{"formula": "orthorhombic NbCoRuPt", "sg": "Pmmm", "xc": "r²SCAN", "volume [Å³ per atom]": 14.2}
{"formula": "monoclinic Bi3AsTe3", "sg": "P21/m", "xc": "r²SCAN+rVV10", "volume [Å³ per atom]": 33.4}
{"formula": "rhombohedral SrTiO3", "sg": "R-3c", "measured": "SrTiO3 (Pm-3m): volume 11.91 Å³/atom (diffraction)", "xc": "r²SCAN", "volume [Å³ per atom]": 11.9}
{"formula": "Sr2V0.625Ti0.375O4", "sg": "I4/mmm", "case": "disordered solid solution", "xc": "r²SCAN+U", "volume [Å³ per atom]": 13.4}